[PET-OMat-S (machine-learned potential)] Hg2 S1 Se1 [P3m1] (remark: without LO-TO splitting): ω_max(Γ) = 223 cm⁻¹
[PET-OMAD-S (machine-learned potential)] Ba1 Ir6 Sc1 Si4 [P6/mmm] (remark: without LO-TO splitting): ω_max(Γ) = 512 cm⁻¹
[PBE+D3(BJ)] In1 S1 [P-6m2] (remark: without LO-TO splitting): ω_max(Γ) = 291 cm⁻¹ [measured: In1 S1 (Pnnm): highest zone-centre phonon 317.6 cm⁻¹ (single crystal, 300 K, Raman scattering)]
[GGA-PBE] L12 FeCu3 (remark: not the ground state; without LO-TO splitting): ω_max(Γ) = 240 cm⁻¹